Crystal; Symmetry; System; experimental value; Method; Remark; Result
orthorhombic FeNiB₂; Amm2, #38; under biaxial strain of +2.4% in the (001) plane; -; DFT (PBE); doubtful; strain-induced change in total energy 12.79 meV per atom
trigonal ReSTe; P3̄m1, #164; -; ReSTe (F-43m): volume 21.11 Å³/atom (296 K, diffraction); vdW-DF; -; average volume per atom 23.5 Å³/atom
tetragonal LiNaO; P4/nmm, #129; under biaxial strain of -1.6% in the (001) plane; -; GW (G0W0 from LDA); -; calculated VBM–CBM gap 6.10 eV
orthorhombic CoNiCu₂; Imm2, #44; uniaxially strained by +3% along [001], zero transverse strain; -; DFT (PBEsol); -; "average nearest-neighbor distance 2.464 angstrom; shortest bond length from Ni to its first coordination sphere 2.464 angstrom; distance from nickel to the furthest atom in its first coordination sphere 2.531 angstrom"